Simulation summary

When NiRu [#123] is calculated with r2SCAN+SOC, the density of states within about 0.2 eV of the Fermi level is 1.176 states/eV per atom.
We ran GGA-PBEsol on Al3PAs2 [Imm2] (+1.5% biaxial strain in the (001) plane) and found that its lowest optical phonon at the zone centre (negative if imaginary) is 94.46 cm⁻¹, its mean lattice thermal conductivity at 300 K is 42.93 W/(m K) and its mean lattice thermal conductivity at 300 K with a single isotope of each element is 42.93 W/(m K).
When Ba2Ag [#140] is calculated with GGA-PBEsol, the volume is 40.4 Å³ per atom.
When Ba3BeN2S [#123] is calculated with GGA-PBEsol, the volume is 23.5 Å³ per atom.
When Ga3BiSeTe5 [#8] is calculated with r2SCAN+rVV10 (remark: without LO-TO splitting), the highest zone-center phonon frequency is 239 cm⁻¹.
When La6MoO12 [#148] is calculated with BLYP (remark: doubtful: it includes the strain energy of another functional's geometry), the formation energy is -3.31 eV per atom.
We ran vdW-DF3-opt2 on Ni2SnSb [#187] and found that its theoretical band gap is 0.00 eV.
We ran CAM-B3LYP on Rb2AuI [Cmcm] (remark: without LO-TO splitting) and found that its highest zone-center phonon frequency is 85 cm⁻¹.
We ran GGA-PBEsol on Ta8AlGaGe2 [P422] (-2.4% biaxial strain in the (001) plane) and found that its density of states within about 0.4 eV of the Fermi level is 0.559 states/eV per atom, its energy relative to the unstrained cell is 21.04 meV/atom and its mean in-plane stress, positive in tension is -8.694 GPa.
When Ca2LaSc [#99] is calculated with GGA-PBEsol (remark: doubtful), the resistivity from phonons at 300 K (in the basal plane) is 82.84 μΩ cm, the resistivity from phonons at 300 K (along c) is 88.03 μΩ cm, the electron-phonon coupling constant λ is 0.248 and the electrons' mean free path at 300 K is 4.055 nm.
In the lab, unstrained PbS (Fm-3m) shows a band gap of 0.4 eV (bulk). When PbS [#166] (in the HgS lattice) is calculated with rev-vdW-DF2, the theoretical band gap is 0.00 eV.
When Ba2SrZnS4 [Cmmm] is calculated with GGA-PBEsol (remark: doubtful), the hole mass (harmonic mean over directions) is 0.488 m_e.
We ran rVV10 on Nb3Te2 [#139] (ε_biax = +2% in the (001) plane) and found that its lowest optical phonon at the zone centre (negative if imaginary) is 45.27 cm⁻¹.
When MgZr2Rh [#99] (P = 6 GPa) is calculated with HSE, the density of states within about 0.2 eV of the Fermi level is 0.357 states/eV per atom and the mean Fermi velocity is 5.136 10⁵ m/s.
Experiment gives unstrained CaNb2O6 (Pbcn) a highest zone-centre phonon of 904 cm⁻¹ (powder, FT-Raman at room temperature). When CaNb2O6 [#12] (ε_biax = +1% in the (001) plane) is calculated with r²SCAN (remark: without LO-TO splitting), the highest zone-center phonon frequency is 862 cm⁻¹.
When Ag3Ga [#221] ((111)-plane biaxial strain: +1.6%, cell clamped out of plane) is calculated with WC+SOC, the density of states within about 0.2 eV of the Fermi level is 0.331 states/eV per atom and the mean Fermi velocity is 10.90 10⁵ m/s.
When NaAgGe2H6 [Pm] is calculated with TASK, the mean electron effective mass is 0.51 electron masses.
We ran r²SCAN on φ-AgIn2 (ε_biax = -1% in the (001) plane) (remark: without LO-TO splitting) and found that its highest zone-center phonon frequency is 162 cm⁻¹.
When CaSc2O4 [#227] is calculated with HSE, the theoretical band gap is 5.57 eV.
We ran r²SCAN on Sc2AgGa3 [#25] (P = 4 GPa) (remark: doubtful: two programs disagree under PBEsol) and found that its shortest distance from Ga to its first shell of neighbours is 2.484 Å and its longest distance from Ga to its first shell of neighbours is 2.526 Å.
When Ga3BP4 [#160] (uniaxially strained by -2% along [0001]) is calculated with GGA-PBEsol, the theoretical band gap is 0.65 eV.
When Ag2Cu2TiS4 [I-42m] is calculated with r²SCAN, the mean electron effective mass is 1.19 electron masses.
We ran GGA-PBEsol on SnSiGe2 [#31] and found that its formation energy is 0.07 eV per atom.
When Sr4P2BrI [R-3m] is calculated with PET-OMat-S (machine-learned potential), the elastic constant C44 is 14.75 GPa, the Poisson's ratio (Hill average) is 0.248, the longitudinal speed of sound in a polycrystal is 3.673 km/s, the transverse speed of sound in a polycrystal is 2.126 km/s and the elastic Debye temperature is 217.2 K.
When YPd2Al [#194] is calculated with r²SCAN, the lowest optical phonon at the zone centre (negative if imaginary) is 74.77 cm⁻¹.
We ran r²SCAN on MnPtF6 [#148] (uniaxially strained by +1% along [11-20]) and found that its highest zone-centre vibration of the computed cell is 587.7 cm⁻¹, its largest spin moment on one atom is 4.249 μB, its energy relative to the unstrained cell is 0.103 meV/atom and its uniaxial stress, positive in tension is 0.265 GPa.
When stannite Ag2ZnSiS4 is calculated with GGA-PBEsol, the formation energy is -0.49 eV per atom.
When AuMnS2 [#166] is calculated with r²SCAN (remark: doubtful: it relaxed to a cell whose proportions differ from the given one's by over 8%), the elastic constant C12 is 40.76 GPa, the elastic constant C13 is 60.22 GPa, the elastic constant C33 is 286.4 GPa, the elastic constant C44 is 6.60 GPa, the largest spin moment on one atom is 3.953 μB and the Poisson's ratio (Hill average) is 0.410.
When Mn3FeB4 [#6] is calculated with r²SCAN, the lattice constant a is 4.091 Å, the lattice constant b is 2.943 Å, the lattice constant c is 5.495 Å, the density is 6.624 g/cm³, the mean distance to the nearest neighbour is 1.973 Å and the β of the conventional cell is 90.04 °.
When CoSnCl4F2 [#2] is calculated with HSE, the largest spin moment on one atom is 2.705 μB.
In experiments on unstrained HfO2 (phase not stated), the thermal conductivity is 1.14 W/(m K) (298 to 698 K). We ran PET-OMAD-S (machine-learned potential) on ferroelectric orthorhombic HfO2 (ε_biax = -1% in the (100) plane) and found that its mean lattice thermal conductivity at 300 K is 11.12 W/(m K) and its mean lattice thermal conductivity at 300 K with a single isotope of each element is 11.15 W/(m K).
We ran GGA-PBEsol on ZnNiP [#129] and found that its resistivity times mean free path, ρλ (in the basal plane) is 9.821 10⁻¹⁶ Ω m², its resistivity times mean free path, ρλ (along c) is 14.97 10⁻¹⁶ Ω m², its Poisson's ratio (Hill average) is 0.318, its longitudinal speed of sound in a polycrystal is 5.757 km/s, its transverse speed of sound in a polycrystal is 2.973 km/s and its elastic Debye temperature is 423.4 K.